Calculated properties

compound & symmetry & case & experimental value & functional & remark & result \\
\hline
Os6BSi2 & P-62m & - & - & HSE06 & - & frequency of the lowest Γ-point optical mode (negative values denote imaginary frequencies) 75.95 cm-1 \\
VMo2Si2C5 & P3m1 & - & - & PBEsol & - & volume 11.4 Å3/atom \\
VWZr$_2$C$_4$ & R$\bar{3}$m, #166 & - & - & N12 & - & density of electronic states g(E) within roughly 0.2 eV on either side of the Fermi level 0.378 states/eV per atom \\
D03 Mn$_3$Si & - & ε$_{biax}$ = +1% in the (001) plane, all other strains zero & - & MACE-MPA-0 (machine-learned potential) & - & strain energy per atom 2.260 meV atom⁻¹; direction-averaged in-plane stress σ$_{ip}$ (positive for tension) 3.216 GPa \\
C6H18Cl2N2Pd & C2/m & - & a = 8.929, b = 8.437, c = 7.542 Å (single crystal, 293 K, single-crystal X-ray diffraction, on the paper's own axes) & r²SCAN+rVV10 & doubtful & unit-cell edge length b 8.173 angstrom \\
Sr2Co2O5 & P4/mmm & - & - & LDA & doubtful: it includes the strain energy of another functional's geometry & formation energy from the elements -2.09 eV atom⁻¹ \\
HfPdNiAl & P-3m1 & - & - & rSCAN & - & formation energy from the elements -0.75 eV atom⁻¹ \\
CaV2O4 & Fd-3m & - & - & SevenNet-0 (machine-learned potential) & doubtful: the cell is unstable against strain in DFT & bulk modulus 133 GPa \\
Mg$_6$Rh$_2$Pt & P$\bar{3}$m1, #164 & (0001) in-plane biaxial strain of -2% & - & r2SCAN & - & perpendicular strain ε$_⊥$ along the (0001) normal 1.321 % \\
Cd$_3$ZnSe$_4$ & P$\bar{4}$3m, #215 & - & - & DD-r²SCANH & - & calculated E$_g$ 1.85 eV \\
NpAsS & P4/nmm, #129 & (001) in-plane biaxial strain of +1.5% & unstrained NpAsS (ZrSiS type, P4/nmm): a = 3.883, c = 8.344 Å & PBEsol & - & unit cell dimension a 3.854 angstrom; lattice constant c 7.888 angstrom; D$_{calc}$ 9.752 g/cm³; average nearest-neighbor distance 2.725 angstrom; shortest S–neighbor distance in the first coordination shell 2.724 angstrom; maximum distance from S to its first-shell neighbors 2.774 angstrom \\
gamma-MoC & P-6m2 & +0.75% biaxial strain in the (0001) plane & - & PET-OMAD-S (machine-learned potential) & - & strain energy per atom 2.251 meV atom⁻¹; direction-averaged in-plane stress σ$_{ip}$ (positive for tension) 4.681 GPa \\
In$_4$AlN$_3$As$_2$ & Cm, #8 & uniaxial strain ∥ [010]: -2% & - & r²SCAN+D3(BJ) & - & density of electronic states g(E) within roughly 0.2 eV on either side of the Fermi level 0.080 states/eV per atom \\
KCrOsO$_6$ & P312, #149 & - & - & HSE06 & - & calculated E$_g$ 0.69 eV \\
In$_3$Ga$_2$P$_4$As & I$\bar{4}$m2, #119 & pressure: 1.5 GPa & - & HSE06 & - & volumetric change -2.057 % \\
Ti$_5$Nb & Amm2, #38 & uniaxial strain ∥ [001]: -2% & - & SevenNet-0 (machine-learned potential) & doubtful & volume 17.3 Å3/atom \\
Hg$_2$Zn$_2$Se$_3$Te & C2, #5 & - & - & r2SCAN & - & volume 27.3 Å3/atom \\
LaCoGa$_2$ & Cmcm, #63 & - & - & r2SCAN & - & density of electronic states g(E) within roughly 0.2 eV on either side of the Fermi level 0.908 states/eV per atom \\
Cd$_3$Zn$_2$Te$_5$ & Cm, #8 & - & - & r2SCAN & - & volume 32.4 Å3/atom \\
D023 Pd$_3$In & - & uniaxial [001] strain of +1.5%, laterally clamped & - & r2SCAN & doubtful: the average over energy may be far from the value at the Fermi level itself, and can even change the other way & density of electronic states g(E) within roughly 0.2 eV on either side of the Fermi level 0.361 states/eV per atom \\
Sr4PbTe5 & I4/mmm & - & - & r2SCAN & - & conduction-band effective mass 0.19 m_e \\
COSe & R3m, #160 & - & - & rVV10 & - & polycrystalline shear modulus in the Voigt-Reuss-Hill approximation 4.89 GPa; Young's modulus (Voigt–Reuss–Hill average) 12.46 GPa; C$_{11}$ 13.07 GPa; C$_{12}$ 5.71 GPa; C$_{13}$ 2.36 GPa \\
C$_5$FeO$_5$ & C2/c, #15 & pressure: 0.5 GPa & - & DD-PBE0 & - & calculated E$_g$ 6.72 eV \\
SrRu$_2$Ga$_2$ & I4/mmm, #139 & - & - & PBEsol & - & density of electronic states g(E) within roughly 0.2 eV on either side of the Fermi level 1.006 states/eV per atom \\
YWO$_4$ & I4$_1$/a, #88 & pressure: 3 GPa & - & r2SCAN & - & unit cell dimension a 5.195 angstrom; lattice constant c 10.85 angstrom; D$_{calc}$ 7.640 g/cm³; average nearest-neighbor distance 1.932 angstrom; shortest W–neighbor distance in the first coordination shell 1.861 angstrom; maximum distance from W to its first-shell neighbors 1.861 angstrom \\
Cu$_7$Co & I4/mmm, #139 & - & - & BEEF-vdW & - & density of electronic states g(E) within roughly 0.4 eV on either side of the Fermi level 0.603 states/eV per atom; maximum atom-resolved spin moment 1.304 Bohr magnetons \\
YScSn6 & P4/mmm & - & - & PET-MAD-S 1.6 (machine-learned potential) & - & volume 25.0 Å3/atom \\
Hf2OCl5 & I4/mmm & -2% biaxial strain in the (001) plane & - & PBEsol & - & density of electronic states g(E) within roughly 0.2 eV on either side of the Fermi level 0.288 states/eV per atom; strain energy per atom 11.78 meV atom⁻¹; direction-averaged in-plane stress σ$_{ip}$ (positive for tension) -3.562 GPa \\
NiPbF6 & R-3 & - & - & revPBE0 & - & magnetic moment per atom 0.25 μB/atom \\
MnCoNi$_6$ & Pmm2, #25 & uniaxial [001] strain of +1.5%, laterally clamped & - & MEAM (force field) & - & strain energy per atom 2.362 meV atom⁻¹; uniaxial stress (tension positive) 4.415 GPa \\
La$_2$AuAgSi$_2$ & P$\bar{6}$m2, #187 & - & - & PBEsol & - & density of electronic states g(E) within roughly 0.2 eV on either side of the Fermi level 0.559 states/eV per atom \\
Sn$_4$Ge$_5$Si$_5$ & R3m, #160 & (0001) in-plane biaxial strain of -1% & - & PET-OMat-S (machine-learned potential) & - & strain energy per atom 2.060 meV atom⁻¹; direction-averaged in-plane stress σ$_{ip}$ (positive for tension) -1.296 GPa \\